The (101) surface of PtCuAl4 (space group P4/mmm) (13.4 Å film) was studied in r2SCAN meta-GGA, where its work function equals 4.3 eV.

As measured, HfC (Fm-3m) has a work function of 4.63 eV. The (001) surface of rock-salt HfC (space group Fm-3m) (11.5 Å film) was studied in vdW-DF2, where its work function equals 4.1 eV.

The (0 0 1) face of Cr2 S4 Ti1 (space group C2/m) (5.3 Å film) was studied in DFT (PBEsol), where its work function equals 4.9 eV.

Within DFT (PBEsol), a (100)-oriented slab of Na3 Sn1 (about 10 Å thick, with Zr for the outermost Na) is found to have a work function of 3.1 eV.

Within DFT (PBE), the (1 0 0) face of Al4 Os1 Ru1 (space group C2/m) (16.7 Å film) is found to have a work function of 3.0 eV.

The (0 0 1) face of Al9 Pt2 (space group P21/c) (4.4 Å film) was studied in DFT (PBEsol), where its work function equals 4.4 eV.

A (001)-oriented slab of germanium dioxide (about 7 Å thick, with Sn for the outermost Ge) was studied in DFT (PBE) (remark: doubtful), where its work function equals 5.7 eV.

The (11-20) face of Ni1 Pt1 Si1 (space group P3m1) (3.9 Å film) was studied in r2SCAN+rVV10, where its work function equals 5.1 eV.

Within HSE06 hybrid DFT, a (10-10) film of ZrN (about 8 Å thick, with Ta for the outermost Zr) (remark: doubtful: this k-mesh is coarse for a metal) is found to have a work function of 3.7 eV.

The (11-20) face of Ag1 Cu1 In1 Sn1 (space group P3m1) (6.4 Å film) was studied in DFT (PBEsol), where its work function equals 4.3 eV.

Within DFT (PBEsol), the (1 0 0) face of Co5 Ge2 Si3 (space group C2/m) (12.0 Å film) is found to have a work function of 4.7 eV.

Within DFT (PBEsol), the (10-10) face of C3 Hf2 Zr1 (space group P-3m1) (5.7 Å film) is found to have a work function of 4.1 eV.

The (1 0 0) face of marcasite-type ruthenium diarsenide (5.5 Å film) was studied in r2SCAN meta-GGA, where its work function equals 4.8 eV.

Within DFT (PBEsol), the (0001) face of Ti1 W2 (space group P-3m1) (8.2 Å film) is found to have a work function of 4.1 eV.

Within DFT (PBEsol), the (1 0 0) face of C3 Hf2 Ta1 (space group C2/m) (13.6 Å film) is found to have a work function of 3.7 eV.

Within DFT (PBEsol), the (1 0 0) face of Nb1 O4 Ti1 (space group I-4m2) (3.9 Å film) is found to have a work function of 4.0 eV.

Within DFT (PBE), the (11-20) face of Ag3 Ge1 (space group P-6m2) (5.7 Å film) is found to have a work function of 4.1 eV.

Within optB88-vdW, a sheet of VPBr (space group P3m1) (1 layer) (remark: doubtful) is found to have a work function of 5.1 eV.

The (0001) face of β-tin nitride (5.2 Å film) was studied in vdW-DF, where its work function equals 5.7 eV.

As measured, PdSe2 (puckered pentagonal layered, Pbca) has a work function of 4.88 eV (film, 20 layers, Kelvin probe force microscopy). Within DFT (PBEsol), the (0 1 0) face of pyrite-type palladium diselenide (6.4 Å film) is found to have a work function of 5.0 eV.

Within DFT-LDA, the (0 1 0) face of Ge1 Hf1 Ni1 Si1 (space group P21/m) (5.5 Å film) is found to have a work function of 4.4 eV.

A 2D sheet of Nb1 S4 Ta1 was studied in BLYP, where its work function equals 5.8 eV.

Within DFT (PBE), the (110) surface of TiNbSi4 (space group F222) (6.3 Å film) is found to have a work function of 4.2 eV.

The (010) surface of MnP-type PdGe (space group Pnma) (3.5 Å film) was studied in DFT (PBE), where its work function equals 4.5 eV.